Calculations on K$_2$MnSi$_2$O$_6$ (C222$_1$) with PBE+U yield a maximum site-projected spin moment of 4.570 μ_B. With DFT-r2SCAN, we obtain for olivine lithium cobalt arsenate a maximum site-projected spin moment of 2.670 μ_B. Calculations on Gd$_3$AuB$_4$ (Immm) with PBE+U yield a maximum site-projected spin moment of 6.960 μ_B. With DFT-PBEsol, we obtain for Cr$_2$VAs$_2$I$_2$ (C2/m) (uniaxial strain ε = +2.4% along [001]) a maximum site-projected spin moment of 2.945 μ_B, an E$_{strain}$ of 1.438 meV/atom and a uniaxial stress (+ tensile, − compressive) of 0.889 GPa. With PBE+U, we obtain for RbGeVO$_4$ (Pna2$_1$) a maximum site-projected spin moment of 1.870 μ_B. Calculations on Ni$_2$Zn$_2$Nb$_2$O$_9$ (P$\bar{3}$c1) with PBE+U yield a maximum site-projected spin moment of 1.790 μ_B. As measured, unstrained K2NiF4 (K2NiF4 type, I4/mmm) has an ordered moment of 2 μB (for Ni). Calculations on K$_2$NiF$_4$ (I4/mmm) (under +3.38% shear between [100] and [001]) with MS2 yield a maximum site-projected spin moment of 1.718 μ_B. With DFT-PBEsol, we obtain for HfTi$_2$VO$_8$ (Cm) a maximum site-projected spin moment of 0.684 μ_B. With PBE+U, we obtain for Mn3P2O8 (P21/c) a maximum site-projected spin moment of 4.660 μ_B. With DFT-HSE06, we obtain for cubic perovskite EuTiO$_3$ a maximum site-projected spin moment of 6.671 μ_B. With DFT-PBE, we obtain for Mn$_2$PBr (R$\bar{3}$m) (same cell size and shape as Mn$_2$PCl) a maximum site-projected spin moment of 3.652 μ_B. Calculations on Zr$_4$CoPt$_{15}$ (P4/mmm) with DFT-PBE yield a maximum site-projected spin moment of 1.960 μ_B. Calculations on Sr$_2$InFeSi$_2$ (Pnma) with DFT-PBE yield a maximum site-projected spin moment of 0.770 μ_B. With PBE+U, we obtain for Cr$_2$V$_2$O$_7$ (Ima2) a maximum site-projected spin moment of 3.710 μ_B. Calculations on Ni5CdO8 (P1) with PBE+U yield a maximum site-projected spin moment of 1.820 μ_B. With DFT-PBEsol, we obtain for MnSiO$_3$ (R$\bar{3}$) a maximum site-projected spin moment of 4.346 μ_B. Calculations on Li$_3$Ag$_2$MnF$_8$ (Cm) with PBE+U yield a maximum site-projected spin moment of 3.860 μ_B. With PBE+U, we obtain for KLiMnO$_3$ (Cmcm) a maximum site-projected spin moment of 2.940 μ_B. Experiment gives MnS (α, Fm-3m) an ordered moment of 5 μB (for Mn, 4.2 K). Calculations on MnS (Cmc2$_1$) with DFT-PBEsol yield a maximum site-projected spin moment of 3.876 μ_B. With PBE+U, we obtain for NaCrO$_2$ (C2/m) a maximum site-projected spin moment of 2.796 μ_B. Measurements on Co3O4 (Fd-3m) find an ordered moment of 3.4 μB (spinel, for Co, neutron diffraction). With DFT-PBEsol, we obtain for Co3O4 (Fd-3m) (remark: not the ground state) a maximum site-projected spin moment of 2.278 μ_B. Calculations on MgMn$_3$F$_8$ (Immm) with LDA+U yield a maximum site-projected spin moment of 4.229 μ_B. Calculations on Rb$_2$KFeF$_6$ (Fm$\bar{3}$m) with TASK yield a maximum site-projected spin moment of 4.344 μ_B. As measured, unstrained Sc2MnS4 (cubic spinel, Fd-3m) has an ordered moment of 5.27 μB (single crystal, for Mn, 1.38 K, single-crystal neutron diffraction refinement). With DFT-PBE, we obtain for Sc2MnS4 (Fd-3m) (+1.6% uniaxial strain along [001]) a maximum site-projected spin moment of 4.074 μ_B, an E$_{strain}$ of 0.930 meV/atom and a uniaxial stress (+ tensile, − compressive) of 0.907 GPa.